Simulation summary

compound & space group & functional & volume [Å³/atom] & lab value \\
\hline
AgCuI$_{2}$ (silver copper iodide) & Pccm & optB86b-vdW & 28.9 & - \\
Sc2NF2 & P-3m1 & GGA-PBE & 13.6 & - \\
KNa2 & P63/mmc & r²SCAN & 49.4 & volume = 49.76 Å³/atom (diffraction) \\
AgHgScI6 & P312 & r2SCAN+rVV10 & 35.1 & - \\
Ni$_{2}$FeSi (nickel iron silicide) & P4/mmm & r²SCAN & 10.8 & - \\
Si4O7F2 & P1 & r2SCAN+rVV10 & 14.3 & - \\
trizinc tellurate & R3 & r2SCAN+rVV10 & 10.6 & Zn3TeO6 (C2/c): volume = 11.32 Å³/atom (293 K, diffraction) \\
RbZnSb (rubidium zinc antimonide) & P6$_{3}$/mmc & r2SCAN+rVV10 & 32.9 & - \\